## orthorhombic BaO₃Ti (space group Amm2), -4.5% (010) biaxial strain, out-of-plane dimension fixed
HSEsol results
computed smallest direct gap: 3.835 eV
expt.: unstrained BaO3Ti (P4mm): smallest direct gap = 3.05 eV (298 K, optical absorption)

## monoclinic GeSi₁₁ (space group C2), sheared by +2.25% between the [100] and [010] axes
GFN1-xTB (tight binding) results
computed smallest direct gap: 0.439 eV

## tetragonal GeLi₂S₄Sr (space group I4̄2m), +0.8% isotropic strain within the (001) plane
GLLB-SC results
computed smallest direct gap: 3.686 eV
expt.: unstrained GeLi2S4Sr (I-42m): optical gap = 3.75 eV (at an unstated temperature, from the absorption edge)

## cubic O₆PbSr₂Ti (space group Fm3̄m), at the lattice parameters of Ba₂TiPbO₆
HSE06 results
computed smallest direct gap: 2.934 eV